{"compound": "Mg6Y2Zr", "space_group": "P6/mmm, No. 191", "system": "(11-20) surface, 8.9 Å thin film", "method": "r2SCAN meta-GGA", "⟨dNN⟩ [Å]": 3.054, "separation of the film's two opposite outermost atomic planes [Å]": 7.828, "shortest interatomic distance d_min [Å]": 2.946}
{"compound": "Ba2INaO6", "space_group": "I4/mmm, No. 139", "system": "point defect S_O, 1 out of 18", "method": "GGA-PBEsol", "calculated energy of the lowest unoccupied state relative to the highest occupied state [eV]": 1.335}
{"compound": "InNaP", "space_group": "C2/m, No. 12", "system": "point defect Ge_P, 1 out of 12", "method": "r2SCAN+rVV10", "substitutional energy [eV]": 1.26}
{"compound": "Cd5Se3Te2", "space_group": "R3m", "system": "(010) surface, 8.8 Å film", "method": "r2SCAN meta-GGA", "E_vac − E_CBM [eV]": 4.05}
{"compound": "Cu2HfSc3", "space_group": "P4/mmm, No. 123", "system": "(110) surface, 6.8 Å thin film", "method": "r2SCAN+SOC", "remark": "doubtful: it includes the strain energy of another functional's geometry", "surface energy per unit area [J/m^2]": 1.48}
{"compound": "CO2Ti6", "space_group": "Pnnm, No. 58", "system": "point defect C_i^0, calculated in a cell of 36 atoms", "method": "SOGGA", "remark": "doubtful: a label or description may not fit the structure that was computed", "density of electronic states g(E) within roughly 0.4 eV on either side of the Fermi level [states/eV per atom]": 0.693}
{"compound": "Al3MoRu4", "space_group": "I4/mmm, No. 139", "system": "(100) surface, 4.2 Å thin film", "method": "GGA-PBEsol", "surface energy per unit area [J/m^2]": 2.65}
{"compound": "O9Sc4Sr3", "space_group": "R3, No. 146", "system": "point defect K_Sr (site 3 of 3), 1 out of 6", "method": "HSE06 hybrid DFT", "calculated maximum bandgap in the neighbourhood of the Fermi energy [eV]": 4.181, "calculated energy of the lowest unoccupied state relative to the highest occupied state [eV]": 0.000, "net spin magnetization integrated over the cell [Bohr magnetons]": 1, "maximum atom-resolved spin moment [Bohr magnetons]": 0.276}
{"compound": "TlHgCl3", "space_group": "Pnma", "system": "(010) surface, 8.6 Å film", "method": "HSE06 hybrid DFT", "calculated minimum direct band gap [eV]": 3.998, "measured": "bulk TlHgCl3 (Pnma): band gap 2.74 eV (single crystal, 292 K, optical absorption edge)"}
{"compound": "Al2O5SSi2", "space_group": "Cm, No. 8", "method": "GGA-PBEsol", "remark": "doubtful", "hole effective mass mh* harmonically averaged over directions [m_0]": 2.049}
{"compound": "La2CuAl3", "space_group": "P63/mmc", "system": "neutral Al interstitial, 36-atom cell, from the pure elements", "method": "GGA-PBEsol", "formation energy E_f [eV]": 1.65}
{"compound": "NbVO4", "space_group": "Pmc21", "method": "HSE06 hybrid DFT", "maximum atom-resolved spin moment [Bohr magnetons]": 1.617}
{"compound": "Al2Mg2Se3Te2", "space_group": "P-3m1, No. 164", "system": "isolated sheet, 2-layer", "method": "HSE06+D3", "remark": "doubtful: two programs disagree under rVV10", "geometric thickness (center to center of the outermost atoms) [Å]": 29.44, "mean layer spacing [Å]": 16.56}
{"compound": "CGeSi2", "space_group": "Pm, No. 6", "system": "point defect V_Si^0 (site 3 of 8), calculated in a cell of 32 atoms", "method": "AM05", "density of electronic states g(E) within roughly 0.4 eV on either side of the Fermi level [states/eV per atom]": 0.194}
{"compound": "MgPdSi2Sr", "space_group": "I-4m2, No. 119", "system": "(100) surface, 4.2 Å thin film", "method": "GGA-PBEsol", "remark": "doubtful", "density of electronic states g(E) within roughly 0.2 eV on either side of the Fermi level [states/eV per atom]": 0.529}
{"compound": "AlGa2Ir2La2", "space_group": "Cm, No. 8", "method": "GGA-PBEsol", "polycrystalline longitudinal sound velocity [km s⁻¹]": 4.109, "aggregate shear-wave velocity VS [km s⁻¹]": 2.088, "Debye temperature ΘD from the average sound velocity [K]": 256.0}
{"compound": "Bi3Sb3Se2Te7", "space_group": "P1, No. 1", "system": "point defect Bi_i^0, calculated in a cell of 30 atoms", "method": "r2SCAN+D3(BJ)", "calculated maximum bandgap in the neighbourhood of the Fermi energy [eV]": 0.381, "calculated energy of the lowest unoccupied state relative to the highest occupied state [eV]": 0.000}
{"compound": "AuFeSc2", "space_group": "P4/mmm, No. 123", "system": "point defect Sc_Fe^0, vs. pure elements, 32 atoms/cell", "method": "r2SCAN+rVV10", "formation energy E_f [eV]": 0.94}
{"compound": "AgHS", "space_group": "Ama2", "system": "(110) surface, 4.3 Å film", "method": "HSE06 hybrid DFT", "surface energy per unit area [J/m^2]": 0.06}
{"compound": "Li4O5W", "space_group": "P-1, No. 2", "system": "point defect Pb_Li (site 2 of 5), 1 out of 16", "method": "GGA-PBEsol", "substitutional energy [eV]": 5.38}
{"compound": "ClLi", "system": "(110)-oriented film, thickness ≈ 12 Å, Ag substituted for the outermost Li", "method": "MS-PBEl", "E_vac − E_CBM [eV]": 3.63}
{"compound": "ordered Ba0.5Sr0.25Ca0.25S", "space_group": "P2/m, No. 10", "method": "GGA-PBEsol", "remark": "doubtful", "electron band mass [m_0]": 0.42}
{"compound": "Zr2TiAu", "space_group": "P4/mmm", "system": "(110) surface, 6.6 Å film", "method": "HSE06 hybrid DFT", "vacuum work function [eV]": 3.81}
{"compound": "AlSb", "space_group": "F-43m", "system": "Ge substituting for Al, 1 in 27", "method": "PET-OMat-S (machine-learned potential)", "substitutional energy [eV]": 0.81}
{"compound": "AgCrFO3", "space_group": "C2/m, No. 12", "system": "point defect N_O (1-fold site), 1 out of 12", "method": "rVV10", "unit-cell parameter a [Å]": 9.268, "lattice parameter b [Å]": 7.691, "c-axis lattice parameter [Å]": 4.915, "d_avg (doped site to nearest atom) [Å]": 1.681, "relative variation of the volume per atom [%]": -0.021}
{"compound": "AgAu2Sr5", "space_group": "Fmmm, No. 69", "system": "point defect Ni_Au, 1 out of 8", "method": "r2SCAN meta-GGA", "unit-cell parameter a [Å]": 11.85, "lattice parameter b [Å]": 11.73, "c-axis lattice parameter [Å]": 15.70, "average of the 9 shortest interatomic distances from the doping site [Å]": 3.201, "relative variation of the volume per atom [%]": -0.840}
{"compound": "AlMo4Nb5", "space_group": "P4/mmm, No. 123", "system": "(101) surface, 9.5 Å thin film", "method": "HSE06 hybrid DFT", "vacuum work function [eV]": 3.71}
{"compound": "Au2La8Pt", "space_group": "C2/m, No. 12", "system": "(110) surface, 5.0 Å thin film", "method": "HSE12s", "calculated VBM–CBM gap [eV]": 0.00}
{"compound": "AlMoTi2", "space_group": "P4/mmm, No. 123", "system": "(110) surface, 6.8 Å thin film", "method": "HSEsol+SOC", "density of electronic states g(E) within roughly 0.2 eV on either side of the Fermi level [states/eV per atom]": 0.735}
{"compound": "N2Y3", "space_group": "R-3m, No. 166", "system": "(11-20) surface, 3.5 Å thin film", "method": "r2SCAN meta-GGA", "vacuum work function [eV]": 2.97}
{"compound": "Cu2MgSe4Si", "space_group": "Pmn21, No. 31", "system": "point defect Au_Cu, 1 out of 8", "method": "DD-RSH-CAM", "calculated maximum bandgap in the neighbourhood of the Fermi energy [eV]": 2.681, "calculated energy of the lowest unoccupied state relative to the highest occupied state [eV]": 2.681}
{"compound": "ScAg8", "space_group": "I4/mmm", "system": "(100) surface, 8.6 Å film", "method": "GGA-PBEsol", "vacuum work function [eV]": 4.43}